NaNdS2 (R-3m): calculated and measured properties

### Lattice constant c
| source | value | notes |
|---|---|---|
| GGA-PBE | 19.89 Å | calculated |
| expt. | 19.9 Å | α-NaFeO2 type, X-ray diffraction |

### Lattice constant a
| source | value | notes |
|---|---|---|
| GGA-PBE | 4.13 Å | calculated |
| expt. | 4.1 Å | α-NaFeO2 type, X-ray diffraction |
| expt. | 4.089 Å | powder, diffraction |